Within LDA, Fe3NiB2 (Fmm2) is found to have a magnetic moment of 0.93 μB per atom. Within EAM (force field), intermetallic AgAl3 (P4/mmm) is found to have a lowest optical phonon at the zone centre (negative if imaginary) of 95.29 cm⁻¹. chalcopyrite CuInSe2 (biaxially strained by +1.5% in the (001) plane) was studied in PET-OMat-S+D3(BJ) (machine-learned potential), where its volume equals 24.5 Å³ per atom. In experiments on unstrained CuInSe2 (I-42d), the volume is 24.30 Å³/atom (293 K, diffraction). lead cadmium selenide (Pb2CdSe3) (P-3m1) was studied in PBE, where its density equals 7.606 g/cm³, its mean distance to the nearest neighbour equals 2.996 Å, its lattice constant a equals 4.289 Å, its lattice constant c equals 10.47 Å and its mean distance from the Se site to its 6 nearest neighbours equals 3.032 Å. Within r2SCAN, Pd8In3Sn (P-6m2) (at 8 GPa) is found to have a change in volume of -4.622 %. Within PBE, LaSb2FeO6 (R3) (at 7.5 GPa) is found to have a computed band gap of 0.89 eV. Within Stillinger-Weber (force field), ordered Cd0.5Hg0.5S0.75Se0.25 (P3m1) (biaxially strained by -1% in the (10-10) plane) is found to have an energy relative to the unstrained cell of 1.816 meV/atom and a mean in-plane stress, positive in tension of -1.151 GPa. An atomically thin sheet of manganese bismuth gallium telluride (MnBiGaTe4) was studied in rSCAN, where its density of states within about 0.2 eV of the Fermi level equals 0.296 states/eV per atom, its spin polarisation near the Fermi level equals 15.14 % and its largest spin moment on one atom equals 4.138 μB. BiCuSeO (P4/nmm) (-3% equibiaxial strain in (110), other strain components zero) was studied in vdW-DF (remark: without LO-TO splitting), where its highest zone-center phonon equals 447 cm⁻¹. calcium vanadium nitride (Ca2VN3) (C2/c) (biaxially strained by +0.75% in the (001) plane) was studied in PET-OMAD-S (machine-learned potential), where its volume equals 13.8 Å³ per atom. In the lab, unstrained Ca2VN3 (C2/c) shows a volume of 14.09 Å³/atom (293 K, diffraction). Mg2PCl (P-6m2) was studied in r2SCAN (remark: doubtful), where its hole mass (harmonic mean over directions) equals 0.701 m_e. Al3As2Sb (P3m1) was studied in PBEsol+D3(BJ), where its electron effective mass equals 0.10 electron masses. Within r2SCAN, ordered Sn0.5Ge0.5 (R-3m) (biaxially strained by +2% in the (0001) plane) is found to have a volume of 30.0 Å³ per atom. ordered Hf0.5Zr0.25Ti0.25O2 (C222) (+1.6% [001] uniaxial strain) was studied in r2SCAN, where its lattice constant a equals 5.519 Å, its lattice constant b equals 10.29 Å, its lattice constant c equals 5.665 Å, its density equals 6.444 g/cm³, its mean distance to the nearest neighbour equals 2.010 Å and its shortest distance from Ti to its first shell of neighbours equals 1.963 Å. Within CHGNet 0.3.0+D3(BJ) (machine-learned potential), rhombohedral NdOF is found to have a volume of 14.9 Å³ per atom. Experimentally, NdOF (R-3m) has a volume of 14.74 Å³/atom (diffraction). MgCdTe2 (P4/mmm) (-1% uniaxial strain along [001]) was studied in PBEsol (remark: without LO-TO splitting), where its highest zone-center phonon equals 180 cm⁻¹. Within SCAN, tantalum niobium oxide (TaNbO5) (Pmn21) is found to have a hole mass (harmonic mean over directions) of 2.200 m_e. Nb4TiCN4 (R3m) (P = 7.5 GPa) was studied in PET-OMat-S (machine-learned potential), where its volume equals 10.6 Å³ per atom. Within PBEsol, hafnium titanium carbide (HfTiC) (R3m) (+1.5% equibiaxial strain in (10-10), other strain components zero) is found to have a mean distance to the nearest neighbour of 2.163 Å, a shortest distance from C to its first shell of neighbours of 2.114 Å and a longest distance from C to its first shell of neighbours of 2.273 Å. In4Al2N3P3 (Cm) (under +2.25% shear between [010] and [100]) was studied in vdW-DF-cx, where its density of states within about 0.4 eV of the Fermi level equals 0.108 states/eV per atom. Within PBE, potassium copper vanadium nitride (KCuVN2) (P-4m2) (-2% [110] uniaxial strain) is found to have a magnetic moment of 0.17 μB per atom. intermetallic YMn6Sn6 (P6/mmm) (-1.2% [0001] uniaxial strain) was studied in SCAN, where its magnetic moment equals 1.35 μB per atom. Within PET-MAD-S 1.6+D3(BJ) (machine-learned potential), ordered In0.75Ga0.25Se0.5S0.5 (P3m1) is found to have an elastic constant C44 of 10.25 GPa. Within PBEsol+D3(BJ), hexagonal ZnS (biaxially strained by -1.5% in the (0001) plane) is found to have a volume of 18.3 Å³ per atom. As measured, unstrained ZnS (P63mc) has a volume of 19.81 Å³/atom (diffraction).